## trigonal HfZrSe$_2$Te$_2$ (space group P$\bar{3}$m1, #164)
HSE06+D3(BJ) results
V/N: 25.7 Å³ per atom

## monoclinic ZrAgGa (space group C2/m, #12)
r2SCAN results
V/N: 18.4 Å³ per atom

## Ge2STe (space group Pmn21)
LDA results
V/N: 23.0 Å³ per atom

## rhombohedral Si$_3$C (space group R3m, #160), P = 7.5 GPa
vdW-DF2 results
V/N: 14.8 Å³ per atom

## rhombohedral lead(II) titanate (PbTiO$_3$) (space group R3m, #160)
PET-OMat-S (machine-learned potential) results
V/N: 12.9 Å³ per atom
experiment: PbTiO3 (P4mm): volume = 12.63 Å³/atom (diffraction)

## cubic CsRbAuI (space group F$\bar{4}$3m, #216)
r2SCAN results
V/N: 42.3 Å³ per atom

## hexagonal SnCdSe$_2$ (space group P6$_3$mc, #186)
r2SCAN+rVV10 results
V/N: 30.5 Å³ per atom

## tetragonal Hf$_2$MoRu (space group P4/mmm, #123)
PET-OMAD-S (machine-learned potential) results
V/N: 17.1 Å³ per atom

## Cs2KRhCl6 (space group Fm-3m)
vdW-DF-C09 results
V/N: 28.5 Å³ per atom

## Au3SnSb2 (space group Fmmm)
HSE06 results
V/N: 23.2 Å³ per atom

## tetragonal Na$_2$InGaSe$_4$ (space group I$\bar{4}$, #82)
r2SCAN results
V/N: 28.4 Å³ per atom

## monoclinic Cs$_2$KRbAu$_2$P$_2$ (space group Pm, #6), P = 2 GPa
PBEsol results
V/N: 28.8 Å³ per atom